When TiMoN2 [P-6m2] is calculated with DFT-r2SCAN, the D_calc is 7.348 g/cm^3, the mean nearest-neighbour (NN) spacing is 2.138 Å, the lattice parameter a is 2.877 Å, the cell parameter along the c axis is 5.416 Å and the avg. NN distance at the Ti site (6 neighbors) is 2.153 Å.
We ran PBE+D3(BJ) on InGaS2 [P63mc] and found that its conduction-band effective mass is 0.17 m_e.
When a sheet of Zr2SnPtS8 is calculated with DFT (LDA), the ionization energy is 6.44 eV.
We ran DFT (LDA) on 3R-moly disulfide ((0001) plane strained biaxially by -1.5%) and found that its strain energy is 7.301 meV atom⁻¹ and its half-trace of the in-plane stress tensor (compression negative) is -4.729 GPa.
When RuCoSi2Sb2 [#160] is calculated with DFT-PBEsol, the lattice parameter a is 4.160 Å, the cell parameter along the c axis is 20.57 Å, the D_calc is 7.429 g/cm^3, the mean nearest-neighbour (NN) spacing is 2.523 Å, the distance from cobalt to the closest atom in its first coordination shell is 2.490 Å and the longest Co bond length in the first coordination shell is 2.543 Å.
When GaAlO3 [R3m] (+1.6% biaxial strain in the (11-20) plane, other dimensions held) is calculated with DFT-PBEsol, the conduction-band effective mass is 0.28 m_e.
We ran vdW-DF on NaAuTe [#194] (uniaxial strain ∥ [0001]: +0.5%) and found that its V/N is 28.4 Å3/atom. In the lab, unstrained NaAuTe (P63/mmc) shows a volume of 25.54 Å³/atom (diffraction).
We ran MACE-MPA-0 (machine-learned potential) on Al3SbAs2 [P3m1] (-4.5% biaxial strain in the (0001) plane, other dimensions held) (remark: without LO-TO splitting) and found that its highest optical phonon frequency at Γ is 402 1/cm.
We ran DFT-r2SCAN on LuZnFeO4 [#160] and found that its N(E) within ~0.2 eV of E_F is 0.196 states/eV per atom, its electron spin polarization in an energy window around E_F is 39.45 % and its largest local magnetic moment (spin contribution) is 4.052 Bohr magnetons.
We ran mBJ on lutetium orthoniobate [#115] and found that its computed band gap is 2.09 eV.
We ran DFT-r2SCAN on HfTa2Ge6 [#21] ((100) plane strained biaxially by -2%) and found that its computed band gap is 0.00 eV.
When ordered NiGe0.5Si0.5 [#25] ((001) plane strained biaxially by -1%) is calculated with PET-OMat-S (machine-learned potential), the strain energy is 1.906 meV atom⁻¹ and the half-trace of the in-plane stress tensor (compression negative) is -2.513 GPa.
We ran DFT-r2SCAN on gamma-titanium monoaluminide [#123] and found that its V/N is 16.0 Å3/atom.
When MgHf2O5 [#63] (under 5 GPa pressure) is calculated with DFT (LDA) (remark: doubtful), the hole eff. mass (directional harmonic avg.) is 0.992 m_e.
We ran DFT-PBE on Pb2MgSe2Te [#164] and found that its hole eff. mass (directional harmonic avg.) is 0.223 m_e.
When Ge4SSe2Te [Pm] is calculated with DFT-r2SCAN (remark: doubtful: it includes the strain energy of another functional's geometry), the formation energy is -0.14 eV per atom.
When ZrCr2N3 [#139] is calculated with PW91 (remark: not the ground state), the magnetization M is 0.90 Bohr magnetons per atom.
We ran DFT-PBE on Ce2SbO2 [#139] and found that its N(E) within ~0.2 eV of E_F is 1.980 states/eV per atom, its electron spin polarization in an energy window around E_F is 93.49 % and its largest local magnetic moment (spin contribution) is 0.462 Bohr magnetons.
When PtPdSi2 [#31] (uniaxial strain ∥ [100]: -3%) is calculated with PET-MAD-S 1.6 (machine-learned potential), the V/N is 14.8 Å3/atom.
When ordered Sn0.5Si0.5O2 [#14] is calculated with DFT-PBEsol, the conduction-band effective mass is 0.29 m_e.
When PbTiO4 [#65] ((001) plane strained biaxially by -1.2%) is calculated with DFT-PBEsol, the hole eff. mass (directional harmonic avg.) is 1.714 m_e.
When a sheet of BiSbSe2Te is calculated with GLLB-SC, the conduction-band effective mass is 0.13 m_e.
We ran DFT-PBEsol on tricopper germanide [#187] (+1.5% (0001) biaxial strain, out-of-plane dimension fixed) and found that its mean nearest-neighbour (NN) spacing is 2.561 Å, its distance from copper to the closest atom in its first coordination shell is 2.536 Å and its longest Cu bond length in the first coordination shell is 2.731 Å.
When FePt2 [#164] is calculated with rVV10, the computed band gap is 0.00 eV.